Calculated properties

NbWSSe$_3$ (#156), P = 4 GPa by HSE06+D3(BJ) => calculated band gap 0.00 eV
InGa3P2Sb2 (P-4m2), -2% biaxial strain in the (001) plane by r2SCANh => calculated band gap 0.87 eV
LaHS$_2$ (#11) by HSE06 => calculated band gap 3.42 eV
CaCdSi (#216) by GGA-PBEsol => calculated band gap 0.55 eV
Zr$_2$Ta$_3$Ir (#166) by HSE06 => calculated band gap 0.00 eV
In$_5$AlN$_3$As$_3$ (#156) by r²SCAN => calculated band gap 0.00 eV
Co$_2$FeAl (#225), -3% biaxial strain parallel to (001), zero out-of-plane strain by GGA-PBEsol => calculated band gap 0.00 eV
LaYSeP (#160) by GGA-PBEsol => calculated band gap 0.00 eV
BeCdGe$_2$P$_4$ (#82) by PBE0 => calculated band gap 2.42 eV
Cu$_2$CdSiS$_4$ (#31) by PBEsol+D3(BJ) => calculated band gap 0.99 eV [expt.: band gap 2.45 eV (orthorhombic)]
baddeleyite-type hafnia, under uniaxial strain of -3.6% in the [100] direction by PBE0 => calculated band gap 6.48 eV [expt.: unstrained HfO2 (monoclinic, P21/c): band gap 5.7 eV]
Mo$_2$TaVC$_2$ (#8), at the lattice parameters of Ti$_2$TaVC$_2$ by r2SCAN+SOC => calculated band gap 0.00 eV
B19 WIr (#51), biaxial ε$_∥$ = -0.75%, (100) plane by GGA-PBEsol => calculated band gap 0.00 eV
ScIn$_2$N$_3$ (#44) by HSE06 => calculated band gap 2.11 eV
Ni$_2$CuIn (#119) by HSE06 => calculated band gap 0.00 eV
monoclinic Ga2S3 (Cc), -1.5% uniaxial strain along [010] by GGA-PBEsol => calculated band gap 1.76 eV [expt.: unstrained Ga2S3 (Cc): band gap 3.2 eV]
SrSnS2 (R-3m) by GGA-PBEsol => calculated band gap 1.18 eV
MnFe$_2$Ni (#123), P = 2.5 GPa by HSE06 => calculated band gap 0.00 eV
B1 barium oxide by GGA-PBEsol => calculated band gap 1.83 eV [expt.: band gap 3.8 eV (cubic, 300 K)]
lithium orthotantalate (#121) by optB86b-vdW => calculated band gap 5.31 eV [expt.: Li3TaO4 (alloy, Fm-3m): band gap 4.65 eV]
HfZn$_3$ (#123) by HSE06 => calculated band gap 0.00 eV
AgCuAl$_4$ (#124) by r²SCAN => calculated band gap 0.00 eV
Ta$_2$WZrSe$_8$ (#156) by r2SCAN+rVV10 => calculated band gap 0.00 eV
PtAg$_3$ (#221), +2% [001] uniaxial strain, lateral dimensions fixed by HSE06 => calculated band gap 0.00 eV
Hf$_2$ZrAg (#123) by GGA-PBEsol => calculated band gap 0.00 eV
BeAg2GeTe4 (#121), constrained to the BeAg2SnTe4 lattice by r²SCAN => calculated band gap 0.00 eV
La$_3$Bi$_6$SbAs$_2$ (#12), biaxial ε$_∥$ = -1%, (010) plane by HISS+SOC => calculated band gap 0.00 eV
VOCl$_2$Br (#12), at the lattice parameters of TaOCl$_2$Br by DD-RSH-CAM => calculated band gap 2.28 eV
SnMo$_2$CGe$_2$ (#119) by MS-B86bl => calculated band gap 0.00 eV
CsRbNaAlH$_6$ (#216), biaxial ε$_∥$ = +1%, (001) plane by GGA-PBEsol => calculated band gap 2.07 eV
ZnGa2Se3Te (P1) by DD-r2SCANH => calculated band gap 2.40 eV
TiTe$_2$Se (#11) by HSE12 => calculated band gap 0.00 eV